{"compound": "MgMn6Ga6", "space_group": "P6/mmm", "method": "DFT (LDA)", "remark": "doubtful", "magnetization M [Bohr magnetons per atom]": 0.5}
{"compound": "cubic perovskite BaZrO3", "method": "WC", "atomic volume [Å^3/atom]": 15, "experiment": "volume = 14.73 Å³/atom (diffraction)"}
{"compound": "YAlN2", "space_group": "P3m1", "method": "revPBE", "me* [m_0]": 0.24}
{"compound": "Rh3Cu3Ni2", "space_group": "R-3m", "method": "DFT-PBE", "near-Fermi-level density of states (DOS, window half-width ≈ 0.2 eV) [states/eV per atom]": 1.407, "DOS spin polarization near EF [%]": -26.13, "highest spin magnetic moment among all atomic sites [μB]": 0.470}
{"compound": "SnSiO4", "space_group": "Cmmm", "method": "PBE0@PBE", "theoretical band-gap energy [eV]": 4.7}
{"compound": "Sr4Ni2O7", "space_group": "Cmce", "method": "PBE+U", "magnetization M [Bohr magnetons per atom]": 0.2}
{"compound": "CsLaMoO5", "space_group": "P4/nmm", "method": "PET-MAD-S 1.6 (machine-learned potential)", "bulk modulus B [GPa]": 37}
{"compound": "AuBiO2", "space_group": "P4mm", "method": "MACE-MPA-0 (machine-learned potential)", "remark": "doubtful: it relaxed to a cell whose proportions differ from the given one's by over 8%", "atomic volume [Å^3/atom]": 18}
{"compound": "TaV4WC6", "space_group": "P-6", "system": "biaxial ε∥ = +0.8%, (0001) plane", "method": "r2SCAN+rVV10", "near-Fermi-level density of states (DOS, window half-width ≈ 0.4 eV) [states/eV per atom]": 0.838}
{"compound": "Cu2PbGeSe4", "space_group": "I-4", "system": "-4.5% biaxial (001) strain at constant perpendicular cell length", "method": "DFT-PBE", "energy relative to the unstrained structure [meV per atom]": 38.32, "mean biaxial stress (tension positive) [GPa]": -5.644}
{"compound": "SnBeS2", "space_group": "P-6m2", "method": "rVV10", "atomic volume [Å^3/atom]": 25}
{"compound": "Sc4InN5", "space_group": "I4/mmm", "method": "DFT-PBE", "lowest q = 0 optical phonon frequency ν_opt (minus sign if imaginary) [cm-1]": 110.3}
{"compound": "MgHgBr4", "space_group": "P-4m2", "method": "PBE+D3(BJ)", "remark": "without LO-TO splitting", "ω_max(Γ) [cm-1]": 327}
{"compound": "Ni5AuZn6", "space_group": "Pmmm", "system": "+3% biaxial (100) strain at constant perpendicular cell length", "method": "DFT-PBEsol", "mean nearest-neighbour distance [Å]": 2.552, "d_min(Zn–first shell) [Å]": 2.520, "longest Zn bond length in the first coordination shell [Å]": 2.979}
{"compound": "InAlP2", "space_group": "P-4m2", "method": "revTPSS", "atomic volume [Å^3/atom]": 23}
{"compound": "ZrTiSe2Te2", "system": "two-dimensional structure, +1.5% equibiaxial in-plane strain", "method": "DFT (r2SCAN)", "remark": "without LO-TO splitting", "ω_max(Γ) [cm-1]": 269}